Simulation summary

compound  symmetry  case  theory  remark  result  experimental value
Co₄SiGe₃  R3  +1% biaxial strain in the (0001) plane  DFT-PBEsol  -  calculated band gap 0.00 eV  -
Cu3NbSe3S  R3m  +2% biaxial strain in the (11-20) plane  DFT-r2SCAN  -  lattice constant c 10.08 Å; density 5.035 g/cm³; mean distance to the nearest neighbour 2.368 Å; shortest distance from Cu to its first shell of neighbours 2.323 Å; longest distance from Cu to its first shell of neighbours 2.501 Å; strain normal to the (11-20) plane -1.190 %  -
GaSbP6  R3m  -  PET-OMAD-S (machine-learned potential)  -  volume 18.8 Å³ per atom  -
Sn₂PNCl₂  -  2D slab  r2SCAN+SOC  -  hole mass (harmonic mean over directions) 0.273 m_e  -
MgS  P63mc  +3% biaxial strain in the (0001) plane  DFT-PBEsol  -  calculated smallest direct gap 2.930 eV  -
TiNiSi₂  P4/mmm  -0.75% biaxial strain in the (110) plane  DFT-PBEsol  -  strain normal to the (110) plane 0.587 %  -
TaVC  P3m1  -  DFT-PBEsol  -  resistivity times mean free path, ρλ (along c) 23.60 10⁻¹⁶ Ω m²  -
WSSe  -  sheet, on the lattice of TiSSe  DFT-PBEsol  doubtful  electron affinity 4.75 eV  -
HfVSSe3  P3m1  -0.5% uniaxial strain along [1-100]  PBE+D3(BJ)  -  density of states within about 0.4 eV of the Fermi level 0.433 states/eV per atom; spin polarisation near the Fermi level 55.88 %; largest spin moment on one atom 1.144 μB; energy relative to the unstrained cell 0.197 meV/atom; uniaxial stress, positive in tension -0.506 GPa  -
TbPr₄Ni₂Sb  I4/mcm  -  DFT-PBE  -  volume 26.9 Å³ per atom  -
Pb3Mn2O6  R-3c  -  DFT-r2SCAN  -  largest spin moment on one atom 4.420 μB  -
GaAlN2  P3m1  -1.6% biaxial strain in the (0001) plane  PET-OMat-S (machine-learned potential)  -  energy relative to the unstrained cell 7.745 meV/atom; mean in-plane stress, positive in tension -7.214 GPa  -
KNaTe  Pnma  -  DFT-PBEsol  -  calculated band gap 2.00 eV  -
TiO₂  I4/m  -  HSE03  -  calculated band gap 2.79 eV  TiO2 (anatase, I41/amd): band gap 3.2 eV
NbReS₃Te  P3m1  -  DFT (LDA)  -  density of states within about 0.2 eV of the Fermi level 0.948 states/eV per atom  -
NaSrP  P6̄2m  -0.5% biaxial strain in the (0001) plane  HSE06@PBE  -  calculated band gap 2.05 eV  -
CdSnO₂  I4mm  -  DFT-r2SCAN  -  volume 18.0 Å³ per atom  -
Ta3NiSi4  Pm  -  DFT-PBEsol  -  volume 14.4 Å³ per atom  -
cubic PbF₂  -  -  SCAN  doubtful  hole mass (harmonic mean over directions) 4.445 m_e  -
trigonal Se  P3221  +0.8% biaxial strain in the (0001) plane  PBE+D3(BJ)  -  energy relative to the unstrained cell 0.215 meV/atom; mean in-plane stress, positive in tension 0.240 GPa  -
simple cubic Sb  -  -  DFT-PBEsol  doubtful  density of states within about 0.2 eV of the Fermi level 0.476 states/eV per atom  -
KIn₂CP  P4mm  -1.5% biaxial strain in the (110) plane  DFT-PBE  -  energy relative to the unstrained cell 3.013 meV/atom; mean in-plane stress, positive in tension -1.202 GPa  -
HfZr₂TiN₄  Pmm2  Pmm2 order with 62% unlike pairs  SevenNet-l3i5 (machine-learned potential)  -  volume 11.6 Å³ per atom  -
cubic perovskite LaAlO₃  -  +1% biaxial strain in the (001) plane, other dimensions held  PBE+D3(BJ)  -  electron effective mass 0.57 electron masses  -
WRuO₄  Cmmm  +2% biaxial strain in the (010) plane  DFT-PBEsol  -  calculated band gap 0.00 eV  -
CaBi2Pb  P4/mmm  -  PET-OMat-S (machine-learned potential)  -  volume 31.2 Å³ per atom  -
AuInCl₄  C2/m  -  PBE+D3(BJ)  -  formation energy -0.77 eV per atom  -
WTe₂  -  2D slab, -0.8% uniaxial strain in its plane, at right angles to a shortest lattice vector  PW91  -  ionization energy 4.76 eV  -
Cu₃Cl₂Br  I4/mmm  -  DFT-PBEsol  doubtful: the gap is so narrow that the bands may be inverted  electron effective mass 0.36 electron masses  -
CdS  P6₃mc  +1.5% uniaxial strain along [0001]  DFT-PBEsol  -  lattice constant a 4.095 Å; lattice constant c 27.26 Å; density 4.848 g/cm³; mean distance to the nearest neighbour 2.522 Å; shortest distance from S to its first shell of neighbours 2.522 Å; longest distance from S to its first shell of neighbours 2.529 Å  unstrained CdS (wurtzite, P63mc): density 4.83 g/cm³
HfZrS₂Se₂  C2  -  GW (G₀W₀@PBE)  -  calculated smallest direct gap 3.173 eV  -
Ir₂PdNiSi₄  Pm  -  DFT-PBE  -  volume 14.3 Å³ per atom  -